Computed values

Compound	Space group	System	Method	Remark	Result	expt.
orthorhombic ordered Ge₀.₂₅Si₀.₇₅	Fmm2	uniaxial strain ∥ [001]: -1.5%	SevenNet-l3i5 (machine-learned potential)	-	V/N 22.2 Å^3/atom	-
RuOCl₂	-	sheet, +1% equibiaxial in-plane strain	PET-MAD-S 1.6 (machine-learned potential)	without LO-TO splitting	maximum zone-center phonon frequency (no LO-TO splitting) 793 cm^-1	-
rock-salt CsF	Fm-3m	+1% (001) biaxial strain	DFT (r2SCAN)	-	V/N 27.6 Å^3/atom	unstrained CsF (Fm-3m): volume = 27.11 Å³/atom (diffraction)
tetragonal PbHgNa₂Li₄	P4/mmm	+0.8% (001) biaxial strain	PBE+D3(BJ)+SOC	-	calculated band gap 0.00 eV	-
orthorhombic ordered CdS₀.₇₅Se₀.₂₅	Pmm2	+1.6% (001) biaxial strain	DFT (r2SCAN)	-	softest optical mode frequency at q = 0 (negative if unstable) 43.62 cm^-1	-
anti-CdCl2-type Cs2O	R-3m	-1.5% biaxial strain in the (0001) plane	DFT (PBEsol)	-	V/N 33.3 Å^3/atom	unstrained Cs2O (R-3m): volume = 33.10 Å³/atom (diffraction)
trigonal TaSiC₂	P3m1	-	SevenNet-0 (machine-learned potential)	-	V/N 12.2 Å^3/atom	-
YScGaN3	P3m1	-3.6% biaxial strain in the (0001) plane, other dimensions held	SevenNet-l3i5 (machine-learned potential)	-	E(ε) − E(0) 45.06 meV/atom; mean in-plane stress (negative in compression) -17.51 GPa	-
hexagonal ordered W₀.₅Mo₀.₅S₂	P-6m2	uniaxial strain ∥ [0001]: +3.6%	PET-OMat-S+D3(BJ) (machine-learned potential)	-	E(ε) − E(0) 3.150 meV/atom; uniaxial stress (tension positive) 1.385 GPa	-
trigonal ordered Si₀.₅Ge₀.₂₅Sn₀.₂₅	P3m1	uniaxial strain ∥ [1-100]: -2.25%	DFT (PBEsol)	without LO-TO splitting	maximum zone-center phonon frequency (no LO-TO splitting) 444 cm^-1	-
tetragonal ZnPtO₂	P4/nmm	-1.5% (001) biaxial strain	SCAN	-	hole effective mass (harmonic mean over directions) 1.351 m_0	-
tetragonal Co₃Fe₂	I4/mmm	-	DFT (PBE)	-	density 8.529 g/cm^3; nearest-neighbor distance averaged over all atoms 2.486 Å; cell parameter a 2.520 Å; c-axis lattice parameter 17.68 Å; average of the 12 shortest interatomic distances from the Co site 2.507 Å	-
Cs2YAsSe	P-6m2	-	PBE0	doubtful: the step to a band edge, which was taken from another method's bands, may not hold here	calculated min. direct gap 1.236 eV	-
orthorhombic Ru₂B₃C	Pmn2₁	-	DFT (PBE)	-	V/N 8.9 Å^3/atom	-
rhombohedral GeTi₃O₈	R3m	+2.4% (0001) biaxial strain	DFT (LDA)	-	CBM effective mass 1.23 m_0	-
rhombohedral ordered NiGe₀.₂₅Si₀.₇₅	R3	-1.2% (0001) biaxial strain	DFT (PBE)	-	lattice strain Δd/d_0 of the (0001) planes 1.360 %	-
monoclinic ordered In₀.₁₂₅Ga₀.₅Al₀.₃₇₅N	Cm	uniaxial strain ∥ [001]: +1%	SevenNet-0 (machine-learned potential)	-	E(ε) − E(0) 0.878 meV/atom; uniaxial stress (tension positive) 2.397 GPa	-
orthorhombic V₂Lu₅C₇	Cmmm	-	DFT (PBE)	-	net magnetization 0.00 Bohr magnetons per atom	-
trigonal ordered HgS₀.₅Se₀.₅	P3m1	-	PET-MAD-S 1.6 (machine-learned potential)	-	softest optical mode frequency at q = 0 (negative if unstable) 24.26 cm^-1	-
cubic perovskite RbZnF3	Pm-3m	-	PBE+D3(BJ)	-	V/N 14.4 Å^3/atom	RbZnF3 (P63/mmc): volume = 14.50 Å³/atom (diffraction)
cubic perovskite VSrO₃	-	external pressure of 12 GPa	DFT (PBE)	-	V/N 10.9 Å^3/atom	VSrO3 (Pm-3m) at ambient pressure: volume = 11.33 Å³/atom (diffraction)
zinc-blende CdO	-	-	DFT (LDA)	-	heat of formation -1.17 eV per atom	CdO (Fm-3m): formation enthalpy = -254.6 kJ/mol, or -1.319 eV/atom (298 K)
GaTe	-	sheet, +2.4% equibiaxial in-plane strain	hybrid DFT (HSE06)	-	electron affinity χ 3.91 eV	-
wurtzite SiGe	P63mc	-	GFN1-xTB (tight binding)	-	bulk modulus B_0 76 GPa	-
CePdGa6	P4/mmm	-3% biaxial strain in the (100) plane	optB88-vdW	doubtful: the average over energy may be far from the value at the Fermi level itself, and can even change the other way	DOS near E_F (about ±0.2 eV) 0.884 states/eV per atom	-
BaAlGeH	P3m1	-	DFT (PBEsol)	-	cell parameter a 4.328 Å; c-axis lattice parameter 5.089 Å; density 4.785 g/cm^3; nearest-neighbor distance averaged over all atoms 2.148 Å; shortest center-to-vertex distance in the Al coordination polyhedron 1.743 Å; largest Al–ligand distance in the first coordination shell 1.743 Å	a = 4.345 Å (powder diffraction)
TaW	P4/nmm	-	LAK	-	heat of formation -0.06 eV per atom	-
trigonal Hg₃Cd₃S₅Se	P3m1	-	PBE+D3	doubtful: it includes the strain energy of another functional's geometry	heat of formation -0.43 eV per atom	-
defect chalcopyrite Al₂CdS₄	-	+1% (110) biaxial strain	DFT (PBEsol)	-	c-axis lattice parameter 10.27 Å; density 3.121 g/cm^3; nearest-neighbor distance averaged over all atoms 2.305 Å; shortest center-to-vertex distance in the Al coordination polyhedron 2.268 Å; largest Al–ligand distance in the first coordination shell 2.275 Å; lattice strain Δd/d_0 of the (110) planes -0.635 %	unstrained Al2CdS4 (defect chalcopyrite, I-4): a = 5.564, c = 10.32 Å (298 K); unstrained Al2CdS4 (thiogallate, I-4): density = 3.06 g/cm³
monoclinic InGaO₃	Cm	-	HSE06@PBE	-	calculated band gap 2.73 eV	InGaO3 (β-Ga2O3 type, C2/m): band gap = 3.3 eV (approximate)
Hg-1223 (Cu₃Ca₂Ba₂HgO₈)	-	-	DFT (LDA)	-	calculated band gap 0.00 eV	-
SnSi2O6	C2	on the lattice of GeSi2O6	DFT (PBE)	-	calculated min. direct gap 3.455 eV	-